MS-PBEl run on rhombohedral GeInTe2 (R-3m) finished: calculated band-gap energy = 0.00 eV
HISS run on hexagonal Co3Ni (P6_3/mmc) finished: calculated band-gap energy = 0.00 eV
HSE12s run on cubic Hf3OZr (Pm-3m) finished: calculated band-gap energy = 0.00 eV
HSE06 run on ordered In0.5Ga0.5As, (110) film, thickness ~8 Å, Sb replacing the outermost As atoms finished: calculated band-gap energy = 1.14 eV
HSE06 run on Nb2Fe3Al (P63/mmc) finished: calculated band-gap energy = 0.00 eV
PBEsol run on orthorhombic Nb3RuTa2 (Cmmm) finished: calculated band-gap energy = 0.00 eV
HSE06 run on tetragonal Na2NbO4Tl (I-42m), (100) slab, 5.9 Å thick film finished: calculated band-gap energy = 3.97 eV
HSE06 run on rhombohedral Al2PtSr (R-3m), (11-20) slab, 4.3 Å thick film finished: calculated band-gap energy = 0.00 eV
optPBE-vdW run on hexagonal KSbZn (P-6m2), (11-20) slab, 4.5 Å thick film finished: calculated band-gap energy = 0.73 eV
HSE06 run on monoclinic CN3Nb2Ti2 (C2/m), (010) slab, 7.6 Å thick film finished: calculated band-gap energy = 0.00 eV
HSE06+D3 run on rhombohedral Br2CY2 (R-3m), sheet, 3L finished: calculated band-gap energy = 1.63 eV
HSE12 run on tetragonal AgBHg2Se4 (I-4), (100) slab, 14.4 Å thick film finished: calculated band-gap energy = 1.12 eV
LDA run on monoclinic S2Se4Sn2Zr (C2/m) (remark: doubtful: the gap is so narrow that the bands may be crossed or inverted) finished: calculated band-gap energy = 0.13 eV
r2SCAN run on rhombohedral In4P4SZn (R3m), (11-20) slab, 8.2 Å thick film finished: calculated band-gap energy = 1.62 eV
r2SCAN run on Hf2AlB6, (10-10) film, about 9 Å thick ({11-20} on the underlying hexagonal axes), with Ti for the outermost Hf finished: calculated band-gap energy = 0.00 eV
rev-vdW-DF2 run on tetragonal CuSr2 (I4/mmm), (110) slab, 8.0 Å thick film finished: calculated band-gap energy = 0.00 eV
r2SCAN run on cubic Al4Co3Ru5Ta4 (P-43m) finished: calculated band-gap energy = 0.00 eV
HSE06 run on hexagonal AgAuSr (P-6m2), (11-20) slab, 11.8 Å thick film finished: calculated band-gap energy = 0.00 eV
AM05 run on tetragonal Hf3Se (I-4), (100) slab, 10.8 Å thick film finished: calculated band-gap energy = 0.00 eV
GW (G₀W₀@r2SCAN) run on cubic ClTl (Fm-3m), (001) slab, 9.5 Å thick film finished: calculated band-gap energy = 4.99 eV; vs experimental value: bulk ClTl (Pm-3m): band gap = 3.2 eV (single crystal, luminescence excitation spectra)
PBEsol+DMFT run on InTi, (001) film, approximately 10 Å in thickness, {10-10}-oriented in the parent hexagonal frame, cadmium in place of the outermost indium finished: calculated band-gap energy = 0.00 eV
r2SCAN run on Y4ScSb5 (I4/m), (100) surface, 19.1 Å film finished: calculated band-gap energy = 0.00 eV
BEEF-vdW run on trigonal CaMg2O8P2 (P-3), (10-11) slab, 3.8 Å thick film finished: calculated band-gap energy = 4.18 eV
rVV10 run on monoclinic GaS (C2/m), sheet, 3L finished: calculated band-gap energy = 1.63 eV; vs experimental value: GaS (beta-GaS, hexagonal layered, P63/mmc): band gap = 2.44 eV (few layers, 10.3 nm, spectroscopic imaging ellipsometry)
PBEsol run on tetragonal Ag2BBaSe4 (I-42m) finished: calculated band-gap energy = 0.00 eV
HSE06 run on monoclinic BC2CsF8 (P2_1/m), (010) slab, 7.5 Å thick film finished: calculated band-gap energy = 7.64 eV
HSE06 run on orthorhombic PbSe2Sn (Cmmm), (001) slab, 15.1 Å thick film finished: calculated band-gap energy = 0.68 eV
vdW-DF3-opt2 run on tetragonal CaGe2NiRu (I-4m2), (100) slab, 8.0 Å thick film finished: calculated band-gap energy = 0.00 eV
HSEsol run on Pd3Ta, (10-10) film, approximately 14 Å in thickness, {10-10}-oriented in the parent hexagonal frame, nickel in place of the outermost palladium finished: calculated band-gap energy = 0.00 eV
HSE12 run on tetragonal CaCl3Rb (P4/mbm), (100) slab, 11.1 Å thick film finished: calculated band-gap energy = 6.49 eV
PBEsol run on tetragonal Cu2DySi2 (I4/mmm), (100) slab, 7.8 Å thick film finished: calculated band-gap energy = 0.00 eV
r2SCAN run on orthorhombic MgO3V (Cmcm), (010) slab, 5.1 Å thick film finished: calculated band-gap energy = 1.84 eV